Computed values

Task: estimate the PBE+D3(BJ) result for BaAl2PbSi (P3m1).
Answer: mean density of states in a window of roughly ±0.4 eV centred on E_F 0.325 states/eV per atom

Measurements on Ir (Fm-3m) find a product of resistivity and mean free path of 3.8 10⁻¹⁶ Ω m² (film, 295 K, by Fuchs' model, Fuchs-Sondheimer fit of resistivity against thickness).
Q: What does DFT (PBE) give for face-centered cubic iridium?
A: The mean density of states in a window of roughly ±0.4 eV centred on E_F is 0.992 states/eV per atom, the intraband plasma frequency ω_p (isotropic average) is 10.37 eV and the (ρλ)_avg over directions is 3.746 10⁻¹⁶ Ω m².

Q: What does DFT (PBEsol) give for fcc palladium (remark: doubtful)?
A: The mean density of states in a window of roughly ±0.4 eV centred on E_F is 1.626 states/eV per atom.

Task: estimate the WC result for cubic FeMo (Pm-3m, No. 221) (superlattice with a 1 + 1 repeat).
Answer: mean density of states in a window of roughly ±0.4 eV centred on E_F 1.089 states/eV per atom, electron spin polarization in an energy window around E_F 35.47 % and largest on-site spin moment 1.893 μB

Q: What does DFT (PBE) give for TaNbVC2 (R3m)?
A: The mean density of states in a window of roughly ±0.4 eV centred on E_F is 0.425 states/eV per atom.

Q: What does PBE+SOC give for Nb2AsP (Imm2)?
A: The mean density of states in a window of roughly ±0.4 eV centred on E_F is 0.276 states/eV per atom.

Task: estimate the DFT (PBE) result for trigonal In2Al2PNSb2 (P3m1, No. 156) (superlattice with a 1 + 1 repeat).
Answer: mean density of states in a window of roughly ±0.4 eV centred on E_F 0.149 states/eV per atom

Q: What does LAK give for trigonal Ni2SnBi (P-3m1, No. 164) (superlattice with a 2 + 2 repeat)?
A: The mean density of states in a window of roughly ±0.4 eV centred on E_F is 0.509 states/eV per atom.

Task: estimate the rev-vdW-DF2 result for MoReS2Te2 (Cm).
Answer: mean density of states in a window of roughly ±0.4 eV centred on E_F 0.434 states/eV per atom

Q: What does DFT (PBE) give for WSiC2 (P63mc)?
A: The mean density of states in a window of roughly ±0.4 eV centred on E_F is 0.391 states/eV per atom.

Q: What does r²SCAN+D3(BJ) give for monoclinic HfZrNb2Se8 (P2/m, No. 10)?
A: The mean density of states in a window of roughly ±0.4 eV centred on E_F is 0.435 states/eV per atom.

Task: estimate the PW91 result for trigonal Nb2TiMoN4 (P-3m1, No. 164) (superlattice with a 1 + 1 repeat).
Answer: mean density of states in a window of roughly ±0.4 eV centred on E_F 0.487 states/eV per atom

Q: What does DFT-LDA give for orthorhombic CoPtNi (Imm2, No. 44) (remark: doubtful: the average over energy may be far from the value at the Fermi level itself, and can even change the other way)?
A: The mean density of states in a window of roughly ±0.4 eV centred on E_F is 1.145 states/eV per atom.

Q: What does DFT (PBE) give for trigonal ZrTiN2 (P-3m1, No. 164) (superlattice with a 2 + 2 repeat)?
A: The mean density of states in a window of roughly ±0.4 eV centred on E_F is 0.357 states/eV per atom.

Q: What does LAK give for orthorhombic CoPtCu (Imm2, No. 44) (remark: doubtful: the average over energy may be far from the value at the Fermi level itself, and can even change the other way)?
A: The mean density of states in a window of roughly ±0.4 eV centred on E_F is 0.604 states/eV per atom.

Q: What does LDA (VWN) give for trigonal PdPtTe2Se2 (P3m1, No. 156) (superlattice with a 1 + 1 repeat)?
A: The mean density of states in a window of roughly ±0.4 eV centred on E_F is 0.385 states/eV per atom.

Q: What does DFT (PBEsol) give for CoPtPdNi (Pmmm)?
A: The mean density of states in a window of roughly ±0.4 eV centred on E_F is 1.416 states/eV per atom, the electron spin polarization in an energy window around E_F is -63.19 % and the largest on-site spin moment is 1.974 μB.

Q: What does PBE+D3(BJ) give for Sn2S2SeTe (P3m1)?
A: The mean density of states in a window of roughly ±0.4 eV centred on E_F is 0.260 states/eV per atom.

Q: What does LDA+SOC give for monoclinic Ti2TaNbMo4 (P2/m, No. 10) (superlattice with a 1 + 1 repeat)?
A: The mean density of states in a window of roughly ±0.4 eV centred on E_F is 1.041 states/eV per atom.

Q: What does DFT (PBEsol) give for orthorhombic CsKNa2Au4 (Pmmm, No. 47) (superlattice with a 3 + 3 repeat)?
A: The mean density of states in a window of roughly ±0.4 eV centred on E_F is 0.150 states/eV per atom.

Task: estimate the r²SCAN+D3(BJ) result for tetragonal Mg2CdAs2 (P-4m2, No. 115).
Answer: mean density of states in a window of roughly ±0.4 eV centred on E_F 0.096 states/eV per atom

Q: What does DFT-LDA give for PbSiGe2 (R3m)?
A: The mean density of states in a window of roughly ±0.4 eV centred on E_F is 0.152 states/eV per atom.

Q: What does DFT (PBEsol) give for tetragonal MnFeNi (I4mm, No. 107) (remark: doubtful)?
A: The mean density of states in a window of roughly ±0.4 eV centred on E_F is 1.310 states/eV per atom, the electron spin polarization in an energy window around E_F is -15.96 % and the largest on-site spin moment is 1.634 μB.

Q: What does r2SCAN meta-GGA give for orthorhombic VNbAsP (Imm2, No. 44)?
A: The mean density of states in a window of roughly ±0.4 eV centred on E_F is 0.333 states/eV per atom.